At the DFT (r2SCAN) level, O$_{7}$Ta$_{2}$Th [C2/m] shows a density of 9.37 g cm⁻³, a signed distance to the hull of all other phases (positive above) of -18 meV atom⁻¹ and a cohesive energy of the solid of 7.61 eV atom⁻¹.
At the DFT (r2SCAN) level, Al$_{6}$Fe$_{6}$Tb [Immm] shows an average volume per atom of 14.2 Å^3/atom.
According to r2SCAN+U, Ca$_{2}$CuO$_{8}$P$_{2}$ [P-1] has a ΔE$_{f}$ of -2.75 eV atom⁻¹.
According to LDA, of the electrons alone, at long wavelengths, B$_{2}$MgO$_{4}$ [C2/c] has a refractive index n of 1.735 and a Δn of 0.040. In experiments on B2MgO4 (phase not stated), the refractive index is 1.605 (at 589 nm, least principal value).
At the DFT (r2SCAN) level, D03 Fe3Ga [Fm-3m] shows a photon-energy span of the hyperbolic band of 0.00 eV, a chroma C* of 6, a L* of 79.7, a red–green coordinate a* of -1, a yellowness (b*) of 6 and a minimum plasma frequency over polarization directions of 6.48 eV.
According to r2SCAN+rVV10, HfTe$_{10}$Ti$_{4}$ [C2/m] has a modulus of elasticity in shear of 21 GPa and a Young's modulus of 50 GPa.
According to DFT (r2SCAN), B$_{2}$Er$_{2}$Li$_{2}$O$_{10}$Se [P2$_{1}$/c] has a density of 5.62 g cm⁻³ and a signed distance to the hull of all other phases (positive above) of 107 meV atom⁻¹.
At the DFT (r2SCAN) level, AsCoV [Pnma] shows a magnetic moment of 0.00 μB per atom.
According to DFT (r2SCAN), the (21-30) surface of wurtzite MgO [P6$_{3}$mc] has a γ$_{surf}$ of 1.57 J m⁻². Measurements on MgO (Fm-3m) find a surface energy of 1.2 J/m² (298 K).
According to DFT (r2SCAN), AuBiTl$_{3}$ [C2/m] has a magnetic moment of 0.00 μB per atom.
According to DFT (r2SCAN), BaCuGa [P213] has a compression modulus of 46 GPa.
According to hybrid DFT (HSE06), CaIn$_{2}$O$_{4}$ [Fd-3m] has a theoretical E$_{g}$ of 3.58 eV. In the lab, CaIn2O4 (orthorhombic, Pnma) shows a band gap of 3.88 eV (powder, diffuse reflectance).
At the DFT (r2SCAN) level, CuMnO$_{3}$SSr$_{2}$ [P4/nmm] shows a density of 5.29 g cm⁻³, a signed distance to the hull of all other phases (positive above) of 34 meV atom⁻¹, a cohesive energy of the solid of 4.99 eV atom⁻¹ and a N(E$_{F}$) of 0.14 per eV per atom.
According to DFT (r2SCAN), the (11-20) surface of Co$_{4}$MnTi$_{3}$ [R-3m] has a work function of 4.43 eV.
At the r2SCAN+rVV10 level, CsErTe$_{3}$Zn [Cmcm] shows a density of 5.91 g cm⁻³ and a signed distance to the hull of all other phases (positive above) of -26 meV atom⁻¹. In experiments on it, the density is 5.916 g/cm³ (orthorhombic, 153 K, calculated from X-ray cell).
According to Boltzmann equation in r2SCAN+rVV10, sphalerite-type CdTe has a wave-like tunneling fraction of the lattice thermal conductivity at 300 K from the Boltzmann transport equation with r2SCAN of 1.59 %, a max/min LTC anisotropy at 300 K (DFT-r2SCAN + BTE) of 1.00, a minimum over directions of the lattice thermal conductivity κ$_{l}$ at 300 K from r2SCAN Boltzmann transport of 5.60 W/(m·K), an average frequency-normalised phonon linewidth at 300 K (Boltzmann transport, r2SCAN) of 2.70 % and a mean phonon thermal conductivity κ$_{ph}$ at 300 K calculated using r2SCAN with van der Waals corrections of 5.6 W/(m·K). Experiment gives CdTe (F-43m) a thermal conductivity of 0.06 W/(cm K) (zincblende).
At the DFT (r2SCAN) level, Fe$_{2}$MnSn$_{3}$ [Cmmm] shows a largest atomic magnetic moment of 3.27 μ_B, a saturation magnetisation μ_0M_s of 0.79 T, a magnitude of the spin polarization at the Fermi level of 14 % and a ferromagnetic stabilization energy relative to the lowest competing magnetic order of 9 meV per magnetic atom.
At the DFT (r2SCAN) level, Si$_{5}$Sr$_{4}$Zn$_{3}$ [P6$_{3}$/mmc] (spin-orbit: if heavy) shows a ρ(300 K) for 8 nm × 8 nm wire (r2SCAN, SOC-corrected where applicable) of 118.5 uOhm cm.
According to Boltzmann equation in r2SCAN+rVV10, InGeTe3 [P-31m] has a wave-like tunneling fraction of the lattice thermal conductivity at 300 K from r2SCAN with van der Waals corrections of 5.89 %, a max/min LTC anisotropy at 300 K (DFT-r2SCAN + BTE) of 2.96, a minimum over directions of the lattice thermal conductivity κ$_{l}$ at 300 K from r2SCAN Boltzmann transport of 0.76 W/(m·K), a r2SCAN+vdW average phonon linewidth-to-frequency ratio at 300 K of 2.7 % and a lattice thermal conductivity (κ$_{xx}$ + κ$_{yy}$ + κ$_{zz}$)/3 at 300 K (r2SCAN, BTE) of 1.75 W/(m·K). Experimentally, InGeTe3 (R-3) has a thermal conductivity of 1.083 W/(m K) (polycrystal, 300 K, less the electrons' part, total conductivity less the Wiedemann-Franz electronic part).
At the r2SCAN+rVV10 level, Co$_{3}$Sc$_{2}$Ta [Cmmm] shows a ΔE$_{f}$ of -0.30 eV atom⁻¹.
According to DFT (r2SCAN), CaMg$_{4}$Zn$_{2}$ [P4$_{2}$/mnm] has a ΔE$_{f}$ of -0.12 eV atom⁻¹.
According to r2SCAN+U, the (100) surface of O$_{4}$SiV$_{2}$ [Fd-3m] has an ionisation energy of 4.49 eV.
At the DFT (r2SCAN) level, Hg$_{3}$Mg$_{2}$Pd$_{7}$ [I4/mmm] shows a density of 11.78 g cm⁻³, a signed distance to the hull of all other phases (positive above) of 3 meV atom⁻¹, a cohesive energy of the solid of 3.21 eV atom⁻¹ and a N(E$_{F}$) of 0.27 per eV per atom.
According to DFT (r2SCAN), the (001) surface of BaIn$_{6}$Pd [P4/mmm] has a γ$_{surf}$ of 0.70 J m⁻².
At the DFT (r2SCAN) level, Hf$_{2}$La$_{2}$O$_{7}$ pyrochlore shows a static relative permittivity of 26.8. As measured, Hf2La2O7 (pyrochlore, Fd-3m) has a static permittivity of 22 (298 K, approximate, 25 nm epitaxial film on Si(001), high frequency, C-V accumulation capacitance).
According to DFT (r2SCAN), Co$_{3}$S$_{8}$ [R-3] has a largest atomic magnetic moment of 0.46 μ_B, a saturation magnetisation μ_0M_s of 0.07 T, a magnitude of the spin polarization at the Fermi level of 100 % and a ferromagnetic stabilization energy relative to the lowest competing magnetic order of 11 meV per magnetic atom.
At the DFT (r2SCAN) level, Be$_{4}$NaPt$_{5}$ [Pmmm] shows a modulus of elasticity in shear of 36 GPa and a Young's modulus of 93 GPa.
According to hybrid DFT (HSE06), CaO$_{4}$Rh$_{2}$ [Pnma] has a κ$_{ph}$(300 K) along a from HSE06 Boltzmann transport calculations of 10.35 W/(m·K), a b-axis lattice thermal conductivity at 300 K (HSE06, phonon BTE) of 40.61 W/(m·K), a HSE06 κ$_{ph}$(300 K) along the crystallographic c axis from the Peierls–Boltzmann equation of 13.83 W/(m·K), a phonon mean free path at 50% cumulative lattice thermal conductivity at 300 K (BTE, HSE06) of 48.6 nm, a direction-averaged LTC in the isotopically pure limit at 300 K (phonon BTE at the HSE06 level) of 21.88 W/(m·K) and a four-phonon scattering rate normalized to the total rate for heat-carrying phonons at 300 K (BTE at the HSE06 level) of 10.0 %.
According to r2SCAN with the gap of HSE06, with independent particles, C$_{2}$Ca-III [C2/m] has an imaginary part of the film's refractive index at 248 nm of 0.32 and an index of refraction of the film at 248 nm of 2.47.
According to r2SCAN+rVV10, Rb2PtSb [Cmcm] has an average volume per atom of 33.5 Å^3/atom.
According to r2SCAN+rVV10, K$_{5}$Te$_{3}$ [I4/m] has a modulus of elasticity in shear of 11 GPa and a Young's modulus of 28 GPa.
According to time-dependent r2SCAN, B$_{4}$GdZr [P6/mmm] has a main EELS peak energy (TDDFT) of 19.9 eV.